Simulation summary

DFT (r2SCAN) predicts that vacancy-ordered double perovskite Cs2TeCl6 has an average electron effective mass of 0.66 m0.

HISS predicts that FeB-type HfSi in Pnma has a density of states N(E) averaged over approximately E_F ± 0.4 eV of 0.185 states/eV per atom.

r²SCAN-L predicts that BaAlBO3F2 in P63/m has a calculated direct gap E_g,dir of 6.998 eV. When BaAlBO3F2 (P-62c) is measured, the optical gap is 7.52 eV (UV absorption edge).

DFT (PBEsol) predicts that PdAg3Zn4 in P4/mmm has a min. optical phonon freq. at Γ (imag. as negative) of 64.10 1/cm.